First-principles data

## cohenite (Fe3C)
revPBE results
volume: 9.7 A^3/atom
experimental value: volume 9.68 Å³/atom (220 K, diffraction)

## L21 Co2TiSn
DFT-r2SCAN results
volume: 13.9 A^3/atom
experimental value: volume 14.02 Å³/atom (diffraction)

## bowieite (Rh2S3)
BEEF-vdW results
a-axis lattice constant: 8.601 Å
unit-cell parameter b: 6.072 Å
c lattice constant: 6.221 Å
experimental value: a = 8.462, b = 5.985, c = 6.138 Å (diffraction, on the paper's own axes)

## KTP-type RbTiO(AsO4)
revPBE+D3 results
static dielectric constant: 24.1

## rutile MnF2 [P42/mnm]
r2SCAN+U, harmonic results
remark: without LO-TO splitting
maximum zone-center phonon frequency (no LO-TO splitting): 475 cm-1
experimental value: highest zone-centre phonon 476 cm⁻¹ (polarized Raman scattering at room temperature)

## In2Te3 [Imm2]
HSE06, corrected for spin-orbit coupling results
calculated minimum direct band gap: 0.88 eV
experimental value: In2Te3 (F-43m): smallest direct gap 1.14 eV (298 K)

## rutile NiF2 [P42/mnm]
rVV10 results
a-axis lattice constant: 4.696 Å
c lattice constant: 3.112 Å
experimental value: a = 4.651, c = 3.084 Å (tetragonal)

## EuF2 [Fm-3m]
optB88-vdW results
transverse optical phonon frequency at the Γ point: 177 cm-1
experimental value: zone-centre TO phonon 203 cm⁻¹ (fluorite, 80 K)

## rock-salt CaS [Fm-3m]
r2SCAN+D4 results
a-axis lattice constant: 5.679 Å
experimental value: a = 5.68 Å (NaCl type, 298 K)

## HfAu2 [I4/mmm]
DFT-r2SCAN results
magnetic moment per atom: 0.05 μB per atom

## 3R-ZrCl2 [R3m]
revTPSS results
remark: it relaxed far from the starting structure
a-axis lattice constant: 3.382 Å
c lattice constant: 24.474 Å
experimental value: a = 3.382, c = 19.378 Å (3-layer polytype, single crystal, single-crystal X-ray diffraction)

## orthorhombic CuGeO3 [Pmma]
r2SCAN+rVV10 results
volume: 11.7 A^3/atom
experimental value: volume 11.98 Å³/atom (diffraction)